First-principles data

1. ScSbSe3 (space group P21/m, monoclinic), under uniaxial strain of -1% in the [100] direction: HSE06+D3(BJ) mean atomic volume 24.7 Å3/atom
2. AlP (space group P42/mnm, tetragonal): PET-OMAD-S (machine-learned potential) mean atomic volume 21.4 Å3/atom
3. Sr2GeO4 (space group I4/mmm, tetragonal), ε_biax = -1% in the (001) plane: rigid-ion Morse (force field) mean atomic volume 13.0 Å3/atom
4. In3BP2As2 (space group Amm2, orthorhombic): r2SCAN mean atomic volume 23.2 Å3/atom
5. Ca6ZrSe8 (space group Fm-3m, cubic), ε_biax = +2.4% in the (111) plane: PBEsol mean atomic volume 27.1 Å3/atom
6. CrPb2 (space group I4/mmm): LAK (remark: not the ground state) mean atomic volume 30.0 Å3/atom
7. MgZr4Cu (space group P4/mmm, tetragonal): HSE06 mean atomic volume 21.5 Å3/atom
8. W2Al (space group P63/mmc, hexagonal): SevenNet-l3i5 (machine-learned potential) mean atomic volume 15.3 Å3/atom
9. AlPS3Se (space group P1, triclinic): PET-OMat-S+D3(BJ) (machine-learned potential) mean atomic volume 22.5 Å3/atom
10. Ba2Zn (space group I4/mcm, tetragonal): r2SCAN mean atomic volume 43.6 Å3/atom
11. TaIrCo (space group P63/mmc, hexagonal): optB88-vdW mean atomic volume 14.2 Å3/atom
12. InAl3P2Sb2 (space group Cm, monoclinic), ε_biax = +1% in the (001) plane: HSE06 mean atomic volume 26.1 Å3/atom
13. stannite-type Cu2CdSnSe4, under uniaxial strain of +3% in the [001] direction: PBEsol mean atomic volume 24.1 Å3/atom; vs experiment: unstrained Cu2CdSnSe4 (I-42m): volume = 24.26 Å³/atom (diffraction)
14. Ga2AlInAs3Sb (space group Cm, monoclinic), ε_biax = +1% in the (100) plane: vdW-DF2 mean atomic volume 29.4 Å3/atom
15. LaHf2Zn (space group P4/mmm, tetragonal): AM05 mean atomic volume 21.7 Å3/atom
16. W4PdSi5 (space group P4/mmm, tetragonal): r2SCAN mean atomic volume 14.0 Å3/atom